Calculated properties

Task: estimate the HSE06 result for the (1 1 0) surface of tetragonal CdS (space group P4<sub>2</sub>/mnm) (12.5 Å film).
Answer: calculated smallest direct gap 0.624 eV
Experimentally, bulk CdS (greenockite, P63mc) has a band gap of 2.4 eV.

Q: What does PBEsol give for monoclinic Ba<sub>3</sub>SrCa<sub>2</sub>Pd<sub>3</sub>Ag<sub>3</sub> (space group C2)?
A: The compression modulus is 36 GPa.

Task: estimate the HSE12s result for the (1 1 0) surface of tetragonal CoPtCuAl<sub>5</sub> (space group P4mm) (6.0 Å film).
Answer: average DOS within approximately ±0.2 eV of the Fermi level 0.357 states/eV per atom, near-E<sub>F</sub> spin polarization -3.98 % and max. atomic spin moment m<sub>s</sub> 1.838 μB

Task: estimate the B1WC result for a neutral P antisite on the In site (P<sub>In</sub>) in orthorhombic In<sub>2</sub>Ga<sub>2</sub>P<sub>3</sub>As (space group Amm2) (32-atom cell).
Answer: calculated width of the largest electronic gap close to E<sub>F</sub> 0.684 eV and calculated highest occupied to lowest unoccupied eigenvalue gap 0.684 eV

Q: What does r2SCAN give for a Sn dopant on an In site (Sn<sub>In</sub>) in tetragonal Pd<sub>5</sub>InSe (space group P4/mmm) (1 in 4)?
A: The substitution energy E<sub>sub</sub> is 0.30 eV.

Q: What does HSE06 give for tetragonal V<sub>4</sub>AgTe<sub>8</sub> (space group I-4m2)?
A: The average DOS within approximately ±0.4 eV of the Fermi level is 0.238 states/eV per atom, the near-E<sub>F</sub> spin polarization is -21.31 % and the max. atomic spin moment m<sub>s</sub> is 2.030 μB.

Q: What does r2SCAN give for a neutral S antisite on the Te site (S<sub>Te</sub>) (site 1 of 4) in monoclinic Pb<sub>5</sub>SnS<sub>2</sub>Te<sub>4</sub> (space group Pm) (24-atom cell)?
A: The average nearest-neighbor outward relaxation at the defect site is -0.134 angstrom and the maximum host-atom displacement is 0.253 angstrom.

Q: What does r2SCAN give for a Zn dopant on a Cd site (Zn<sub>Cd</sub>) (site 1 of 5) in monoclinic Cd<sub>5</sub>HgS<sub>3</sub>Se<sub>3</sub> (space group Cm) (1 in 15)?
A: The substitution energy E<sub>sub</sub> is -0.23 eV.

Task: estimate the r2SCAN+SOC result for In substituting for Ag in Pt9AgCu2 (space group P4/mmm) (1 in 4).
Answer: average DOS within approximately ±0.4 eV of the Fermi level 0.829 states/eV per atom

Q: What does r2SCAN give for a Mo dopant on a Sn site (Mo<sub>Sn</sub>) in kesterite Cu<sub>2</sub>ZnSnS<sub>4</sub> (1 in 5)?
A: The lattice parameter along the a axis is 5.394 angstrom, the c is 10.79 angstrom, the average bond length at the dopant site (4 nearest neighbors) is 2.324 angstrom and the relative change in mean atomic volume is -1.015 %.

Q: What does HSE06 give for the (1 0 0) surface of orthorhombic BaSrSi (space group Pnma) (16.8 Å film)?
A: The calculated smallest direct gap is 0.460 eV.

Task: estimate the r2SCAN result for a Re dopant on a Pd site (Re<sub>Pd</sub>) in cubic PdSe<sub>2</sub> (space group Pa-3) (1 in 8).
Answer: substitution energy E<sub>sub</sub> 0.24 eV

Q: What does MS-B86bl give for a neutral C interstitial in Ca2PtAl3 (space group R-3m) (24-atom cell, from the pure elements) (remark: doubtful: it includes the strain energy of another functional's geometry)?
A: The energy of formation is 2.28 eV.

Task: estimate the OFR2 result for TiNi6Ga (space group P4/mmm).
Answer: average DOS within approximately ±0.4 eV of the Fermi level 0.794 states/eV per atom

Q: What does PET-OMat-S (machine-learned potential) give for tetragonal CsFe<sub>2</sub>P<sub>2</sub> (space group I4/mmm)?
A: The V/N is 20.7 Å3/atom.

Task: estimate the TPSS result for the (010) surface of Al3PAs2 (space group Imm2) (11.9 Å film).
Answer: calculated band gap 1.16 eV

Task: estimate the HISS result for an Ir dopant on a Ta site (Ir<sub>Ta</sub>) in B-Ta<sub>2</sub>O<sub>5</sub> (12.5% Ir) (remark: doubtful).
Answer: calculated width of the largest electronic gap close to E<sub>F</sub> 2.395 eV
Experimentally, undoped Ta2O5 (Amm2) has a band gap of 4.0 eV (powder, diffuse reflectance).

Q: What does BEEF-vdW give for Nb2Cr3Si (space group P63/mmc)?
A: The average DOS within approximately ±0.4 eV of the Fermi level is 0.638 states/eV per atom.

Q: What does PET-OMat-S (machine-learned potential) give for Ag substituting for Fe in Co2FeAl (space group Fm-3m) (1 in 8)?
A: The substitution energy E<sub>sub</sub> is 1.88 eV.

Q: What does PBEsol+DMFT give for Cs2MnF2Cl4 (space group I4/mmm)?
A: The largest persistent d-electron local moment in the paramagnet is 3.145 μB and the highest instantaneous on-site magnetic moment of the d electrons is 3.334 μB.

Q: What does OFR2 give for monoclinic Ba<sub>2</sub>CaMgN<sub>8</sub> (space group C2)?
A: The average DOS within approximately ±0.4 eV of the Fermi level is 0.515 states/eV per atom.

Task: estimate the r2SCAN result for a neutral W antisite on the Mo site (W<sub>Mo</sub>) (14-fold site) in tetragonal Ta<sub>3</sub>WMo<sub>2</sub>N<sub>4</sub> (space group P4mm) (40-atom cell).
Answer: average nearest-neighbor outward relaxation at the defect site 0.002 angstrom and maximum host-atom displacement 0.004 angstrom

Q: What does vdW-DF-C09 give for P_S in Hg₃SSeTe (space group Imm2) (substitution level 1/5) (remark: doubtful)?
A: The cell spin magnetic moment is 0.425 μB and the max. atomic spin moment m<sub>s</sub> is 0.091 μB.

Task: estimate the r2SCAN result for the (1 1 1) surface of cubic Mg<sub>6</sub>Ga<sub>2</sub>N (space group Fm-3m) (19.8 Å film).
Answer: surface energy σ 0.76 J m-2

Q: What does PET-MAD-S 1.6 (machine-learned potential) give for Zr substituting for Sc in ScRh2Pt (space group P4/mmm) (1 in 8)?
A: The substitution energy E<sub>sub</sub> is -0.35 eV.

Task: estimate the PBEsol result for a S dopant on a N site (S<sub>N</sub>) (next to 3 Hf and 3 Sc) in rhombohedral Sc<sub>5</sub>Hf<sub>3</sub>N<sub>8</sub> (space group R-3m) (1 in 16).
Answer: substitution energy E<sub>sub</sub> 2.49 eV

Q: What does PBEsol give for hexagonal AuAg<sub>2</sub> (space group P-62m)?
A: The average DOS within approximately ±0.4 eV of the Fermi level is 0.273 states/eV per atom.

Q: What does SevenNet-0 (machine-learned potential) give for the neutral Si vacancy (V<sub>Si</sub>) (site 4 of 6) in triclinic SnSi<sub>3</sub> (space group P1) (32-atom cell, Si-rich)?
A: The energy of formation is 1.38 eV.

Task: estimate the r2SCAN result for Pt substituting for Ag in Mo6CoAg (space group Pm-3) (1 in 4) (remark: doubtful).
Answer: substitution energy E<sub>sub</sub> -2.26 eV

Q: What does HSE06 give for the (0 1 0) surface of orthorhombic Cu<sub>2</sub>O<sub>3</sub> (space group Fdd2) (8.9 Å film)?
A: The surface energy σ is 1.29 J m-2.

Q: What does LDA (VWN) give for hexagonal ScNi<sub>5</sub> (space group P6/mmm)?
A: The average DOS within approximately ±0.4 eV of the Fermi level is 1.180 states/eV per atom and the max. atomic spin moment m<sub>s</sub> is 0.000 μB.

Task: estimate the HSE06 result for the neutral Ag vacancy (V<sub>Ag</sub>) (site 1 of 2) in hexagonal MgAg<sub>6</sub>Bi (space group P-6m2) (24-atom cell).
Answer: average DOS within approximately ±0.4 eV of the Fermi level 0.298 states/eV per atom